Computed values

According to r2SCAN, GaHf2 (I4/mmm) has an in-plane ρλ product of 12.95 10⁻¹⁶ Ω m² and a bulk resistivity × MFP, c direction of 47.01 10⁻¹⁶ Ω m².
According to rev-vdW-DF2, Pt2VSe4Te2 (C2/m) has an electronic density of states near the Fermi level (within about 0.2 eV) of 0.606 states/eV per atom, a degree of spin polarisation around EF of 64.03 % and a max. atomic spin moment ms of 1.558 Bohr magnetons.
According to DD-r²SCANH, GeBi2Te4 (R-3m) has a calculated band-gap energy of 0.90 eV. Measurements on GeBi2Te4 (R-3m) find a band gap of 0.2 eV.
At the PBEsol level, α-rhombohedral boron (at 5 GPa) (remark: without LO-TO splitting) shows a highest Γ-point phonon frequency of 1211 cm⁻¹.
According to r2SCAN, Y2MgGeN4 (I-42m) has a minimum optical phonon frequency ω_min at the Γ point (imaginary modes negative) of 167.2 cm⁻¹, an average high-frequency dielectric constant of 5.709, a static refractive index n(0) averaged over directions of 2.389 and a birefringence Δn (ne − no) of 0.049.
According to r2SCAN, SbAlPAs (P-4m2) (remark: without LO-TO splitting) has a highest Γ-point phonon frequency of 385 cm⁻¹.
At the r2SCAN level, NiAs-type magnesium telluride (+3% biaxial strain in the (11-20) plane, other dimensions held) shows a static dielectric constant ε0 of 25.0. As measured, unstrained MgTe (β, wurtzite, P63mc) has a static permittivity of 6.1.
At the r²SCAN+D3(BJ) level, Al2Ge4O11 (P-1) (remark: without LO-TO splitting) shows a highest Γ-point phonon frequency of 1060 cm⁻¹.